Simulation summary

Within r²SCAN+rVV10, post-perovskite CaIrO3 (remark: the magnetic order is undecided) is found to have a largest atomic moment of 0.41 μB, a magnetisation of 0.00 T, a size of the spin polarisation at Fermi level of 0.0 % and a lead of parallel spins over the best other order of -3 meV per magnetic atom. Measurements on it find a saturation moment per atom of 0.008 μB (polycrystal, 5 K, SQUID magnetometry).
rhombohedral Li4IrH3 [R-3m] was studied in r2SCAN meta-GGA, where its largest atomic moment equals 0.17 μB, its magnetisation equals 0.03 T, its size of the spin polarisation at Fermi level equals 12 % and its lead of parallel spins over the best other order equals 0.0 meV per magnetic atom.
Li3CoF5 [P3] was studied in r²SCAN+U (remark: the magnetic order is undecided), where its largest atomic moment equals 2.64 μB, its magnetisation equals 0.14 T and its lead of parallel spins over the best other order equals -11 meV per magnetic atom.
Within r²SCAN+rVV10, Ca3GeN [Pm-3m] (remark: the magnetic order is undecided) is found to have a largest atomic moment of 0.26 μB, a magnetisation of 0.05 T, a size of the spin polarisation at Fermi level of 44 % and a lead of parallel spins over the best other order of 4 meV per magnetic atom.
C15 HfZn2 [Fd-3m] was studied in r2SCAN meta-GGA, where its largest atomic moment equals 0.62 μB, its magnetisation equals 0.26 T, its size of the spin polarisation at Fermi level equals 4 % and its lead of parallel spins over the best other order equals 37 meV per magnetic atom.
Within r2SCAN meta-GGA, rhombohedral Cr2(CN2)3 [R-3c] is found to have a largest atomic moment of 2.48 μB, a magnetisation of 0.57 T and a lead of parallel spins over the best other order of 22 meV per magnetic atom.
tetragonal ThFe2B2 [I4/mmm] was studied in r2SCAN meta-GGA, where its largest atomic moment equals 1.58 μB, its magnetisation equals 0.00 T, its size of the spin polarisation at Fermi level equals 0.0 % and its lead of parallel spins over the best other order equals -16.6 meV per magnetic atom.
orthorhombic LaY2Si2 [Cmmm] was studied in r2SCAN meta-GGA (remark: the magnetic order is undecided), where its largest atomic moment equals 0.07 μB, its magnetisation equals 0.03 T, its size of the spin polarisation at Fermi level equals 4 % and its lead of parallel spins over the best other order equals 1 meV per magnetic atom.
Ce3Ni2Al3B [P-62m] was studied in r2SCAN meta-GGA, where its largest atomic moment equals 0.68 μB, its magnetisation equals 0.17 T, its size of the spin polarisation at Fermi level equals 52 % and its lead of parallel spins over the best other order equals 5 meV per magnetic atom.
MnFeAl2 [P4/mmm] was studied in r2SCAN meta-GGA, where its largest atomic moment equals 3.15 μB, its magnetisation equals 0.16 T, its size of the spin polarisation at Fermi level equals 6 % and its lead of parallel spins over the best other order equals -63 meV per magnetic atom. Experimentally, MnFeAl2 (alloy, Pm-3m) has a saturation moment per atom of 0.4725 μB (5 K, vibrating sample magnetometry).
Within r2SCAN meta-GGA, hexagonal NdPt3B2 [P6/mmm] (remark: 4f moments left out; the magnetic order is undecided) is found to have a largest atomic moment of 0.15 μB, a magnetisation of 0.04 T, a size of the spin polarisation at Fermi level of 0.0 % and a lead of parallel spins over the best other order of 9 meV per magnetic atom.
trigonal Mn2Ga2S5 [P-3m1] was studied in r²SCAN+rVV10, where its largest atomic moment equals 4.26 μB, its magnetisation equals 0.00 T and its lead of parallel spins over the best other order equals -61 meV per magnetic atom.
orthorhombic Ce2Ni2Sn [Immm] was studied in r2SCAN meta-GGA, where its largest atomic moment equals 0.94 μB, its magnetisation equals 0.22 T, its size of the spin polarisation at Fermi level equals 76 % and its lead of parallel spins over the best other order equals 11 meV per magnetic atom.
Within r2SCAN meta-GGA, NaMo6Se2S6 [R-3] (remark: the magnetic order is undecided) is found to have a largest atomic moment of 0.11 μB, a magnetisation of 0.05 T, a size of the spin polarisation at Fermi level of 24 % and a lead of parallel spins over the best other order of 2 meV per magnetic atom.
cubic Nb6AlSb [Pm-3] was studied in r2SCAN meta-GGA (remark: the magnetic order is undecided), where its largest atomic moment equals 0.11 μB, its magnetisation equals 0.10 T, its size of the spin polarisation at Fermi level equals 16 % and its lead of parallel spins over the best other order equals 3 meV per magnetic atom.
Within r²SCAN+U, Li2Ni2TiO5 [C2/m] is found to have a largest atomic moment of 1.67 μB, a magnetisation of 0.00 T and a lead of parallel spins over the best other order of -2 meV per magnetic atom.